Task: estimate the DFT-HSE06 result for In2O4Sr (space group Fd-3m).
Answer: optical dielectric constant 3.56, lowest Γ-point optical vibrational wavenumber 101 cm^-1 and highest optical phonon frequency for q → 0 including the nonanalytic term 606 cm^-1

Q: What does r2SCAN+rVV10 give for N2SeZr2 (space group P63/mmc)?
A: The minimum optical vibrational frequency is 73 cm^-1, the highest optical phonon frequency for q → 0 including the nonanalytic term is 664 cm^-1 and the total hyperbolic bandwidth is 124 cm^-1.

Task: estimate the DFT-PBE result for Hg3Ge (space group R-3m) (wavelength: 633, thickness: 10).
Answer: lowest plasma energy ħω_p over all polarisations 2.87 eV, reflectance R at λ = 633 nm 43 %, Q_LSP (−ε′/ε″) at 633 nm 1.01, L* 73, redness (a*) -1 and b* 0.00

Q: What does DFT-PBEsol give for B2BaRh2 (space group I4/mmm)?
A: The net magnetic moment μ is 0.00 μB per atom.

Task: estimate the DFT-r2SCAN result for Li2WO4·H2O (space group P1).
Answer: V/N 12.2 Å³ per atom

Q: What does r2SCAN+rVV10 give for HIY (space group R-3m)?
A: The net magnetic moment μ is 0.00 μB per atom.

Q: What does r2SCAN, of the electrons alone, at long wavelengths give for AcBiO2Se (space group I4mm)?
A: The index of refraction (n) is 2.710 and the birefringence is 0.233.

Task: estimate the DFT-r2SCAN result for Sr2Pt2Cd (space group Immm).
Answer: ΔEf -0.81 eV atom⁻¹

Task: estimate the DFT-r2SCAN result for BrI2La2N (space group Ibam).
Answer: calculated energy gap 3.15 eV

Task: estimate the DFT-r2SCAN result for purple plague (Al2Au) (space group Fm-3m).
Answer: net magnetic moment μ 0.00 μB per atom

Q: What does GW (G0W0 from r2SCAN) give for I6K2Pt (space group I4/m) (start: r²SCAN)?
A: The calculated energy gap is 1.95 eV.
As measured, I6K2Pt (P4/mnc) has an optical gap of 1.36 eV (powder).

Task: estimate the DFT-HSE06 result for K2PtC2 (space group P-3m1).
Answer: calculated Eg (direct) 1.66 eV